Computed values

Crystal	Space group	Functional	Remark	Result	experiment
Mo0.5W0.5Te2 on WSSe	-	r2SCAN+rVV10	-	interlayer binding energy 17.5 meV/Å^2; vertical distance between the layers 3.75 Å; interfacial dipole step ΔV -0.0153 eV	-
Sn0.09375Si0.90625–Ge0.5Si0.5 heterointerface, pseudomorphic on Ge0.5Si0.5(001)	-	HSE06+SOC	-	conduction-band offset (Ge0.5Si0.5 minus Sn0.09375Si0.90625) 0.250 eV; valence-band offset (Sn0.09375Si0.90625 minus Ge0.5Si0.5) -0.121 eV; calculated band gap of Sn0.09375Si0.90625 0.839 eV; calculated band gap of Ge0.5Si0.5 0.968 eV	-
BaO(100)/CuInS2(101) heterointerface	-	r2SCAN+rVV10 with HSE06 band edges	-	valence-band offset (BaO minus CuInS2) 0.397 eV; conduction-band offset (BaO minus CuInS2) 2.44 eV	-
Ba3In2O5Cl2	I4/mmm	r2SCAN meta-GGA	-	shear modulus 36 GPa; Young modulus 93 GPa	-
F-43m BeTe(110) on I-42d AgGaSe2(101)	-	r2SCAN+rVV10	-	interfacial work of separation 0.605 J/m2; shortest nearest-neighbour distance across the interface 2.20 Å; interface dipole barrier -0.125 eV	-
Cr3Ti deposited on a-ZrO2	-	r2SCAN meta-GGA	a learned potential made the glass	work function of the separated electrode 3.70 eV; ideal work of separation with unrelaxed surfaces 3.63 J/m2	-
CoSi2(110)/Ba2SnO4(001) Schottky contact	-	r2SCAN+rVV10 with HSE06 band edges	this method failed a lab check: a barrier's change between two metals on one substrate	Schottky barrier Φ_n 2.29 eV; Schottky barrier Φ_p 2.13 eV	-
YAlO3(100)/Ca2Si(011)	-	r2SCAN+rVV10	-	interfacial work of separation 1.42 J/m2; shortest nearest-neighbour distance across the interface 2.18 Å; interface dipole barrier 0.135 eV	-
Fm-3m Al(111) on R-3m RbDyO2(10-14), fit 3	-	r2SCAN+rVV10	-	shortest nearest-neighbour distance across the interface 1.84 Å; interface dipole barrier 3.38 eV	-
Nb3Sn(111)/Bi2Te2Se(0001)	-	r2SCAN+rVV10	-	shortest nearest-neighbour distance across the interface 2.82 Å; interface dipole barrier -1.16 eV	-
AlSb0.3125As0.6875–AlSb0.75As0.25 heterointerface, pseudomorphic on InP(001)	-	HSE06+SOC	-	conduction-band offset (AlSb0.75As0.25 minus AlSb0.3125As0.6875) 0.107 eV; valence-band offset (AlSb0.3125As0.6875 minus AlSb0.75As0.25) -0.368 eV; calculated band gap of AlSb0.3125As0.6875 1.52 eV; calculated band gap of AlSb0.75As0.25 1.26 eV	-
Nb2Se3(10-1)/HfO2(001) (Pbca)	-	r2SCAN+rVV10	this method failed a lab check: work of separation	interfacial work of separation 0.365 J/m2	-
TeO3(01-12)/RuAl2(001) heterointerface, lattice match 2	-	r2SCAN+rVV10 with HSE06 band edges	-	valence-band offset (TeO3 minus RuAl2) -3.61 eV; conduction-band offset (TeO3 minus RuAl2) -1.06 eV	-
Fe3Sn deposited on a-HfO2	-	r2SCAN meta-GGA	a learned potential made the glass	work function of the separated electrode 4.46 eV; ideal work of separation with unrelaxed surfaces 0.474 J/m2	-
ZrS2(0001)/SrO(100)	-	r2SCAN+rVV10	-	interfacial work of separation 0.483 J/m2; shortest nearest-neighbour distance across the interface 3.19 Å; interface dipole barrier 1.65 eV	-
tetragonal CuMnZr4	P4/mmm	r2SCAN meta-GGA	-	crystal density 6.71 g/cm3; energy relative to competing phases 47 meV/atom; E_coh 5.04 eV/atom; density of states at the Fermi energy 0.81 per eV per atom	-
Mo(110)/HfSiO4(110)	-	r2SCAN+rVV10	-	shortest nearest-neighbour distance across the interface 2.10 Å; interface dipole barrier 0.126 eV	-
TiN(100)/BaGeO3(001) Schottky contact	-	r2SCAN+rVV10 with HSE06 band edges	this method failed a lab check: a barrier's change between two metals on one substrate	Schottky barrier Φ_n 0.0996 eV; Schottky barrier Φ_p 5.41 eV	-
SrZn2P2(0001)/MgS(100), lattice match 2	-	r2SCAN+rVV10	-	interfacial work of separation 0.705 J/m2; shortest nearest-neighbour distance across the interface 2.48 Å; interface dipole barrier 0.847 eV	-
interface between Cu(111) and SrO-terminated cubic perovskite-type SrTiO3(001)	-	r2SCAN+rVV10	this method failed a lab check: a work of adhesion's change between two substrates	interfacial work of separation 0.890 J/m2; work of adhesion (limited to the metal's work of cohesion) 0.890 J/m2; wetting angle 121 deg	-
2L-MnBi2Te4	-	r2SCAN+rVV10	this method failed a lab check: work of separation	work of adhesion 0.303 J/m2	-
SiGe(110)/SrS(100) heterointerface	-	r2SCAN+rVV10 with HSE06 band edges	-	valence-band offset (SiGe minus SrS) 1.91 eV; conduction-band offset (SiGe minus SrS) -0.500 eV	-
K(110) on ZrC(001) (rock salt structure)	-	r2SCAN+rVV10	-	interfacial work of separation 0.640 J/m2; work of adhesion (limited to the metal's work of cohesion) 0.265 J/m2; wetting angle 0 deg; interface distance d_int 2.95 Å	-
rock-salt lanthanum monotelluride	-	r2SCAN meta-GGA	-	bulk modulus K 58 GPa	bulk modulus 60.6 GPa
P42/nmc Zn3P2(100) on I-42d CuGaSe2(110)	-	r2SCAN+rVV10 with HSE06 band edges	-	valence-band offset (Zn3P2 minus CuGaSe2) 0.333 eV; conduction-band offset (Zn3P2 minus CuGaSe2) 0.141 eV	-
Ta(110)/AgScO2(11-20), lattice match 4	-	r2SCAN+rVV10	this method failed a lab check: work of separation	interfacial work of separation 3.06 J/m2	-
Ga2AsP(001) with a PdIn overlayer	-	r2SCAN meta-GGA	-	interfacial energy σ 0.869 J/m2	-
ScSb(100)/Si3Ge(110) [diamond structure (100)]	-	r2SCAN+rVV10	this method failed a lab check: work of separation	interfacial work of separation 0.913 J/m2	-
trigonal Ca2SF2	P-3m1	r2SCAN+rVV10	-	shear modulus 44 GPa; Young modulus 111 GPa	-
Ca on amorphous HfO2	-	r2SCAN meta-GGA	a learned potential made the glass; this method failed a lab check: effective work function on HfO₂	gate electrode EWF 3.22 eV	-
P3121 Te(10-10) on I-42d ZnGeAs2(100)	-	r2SCAN+rVV10	-	interfacial work of separation 0.625 J/m2; shortest nearest-neighbour distance across the interface 2.58 Å; interface dipole barrier -0.0264 eV	-
PdTe(10-10)/CsH(100)	-	r2SCAN+rVV10	-	shortest nearest-neighbour distance across the interface 3.44 Å; interface dipole barrier 1.76 eV	-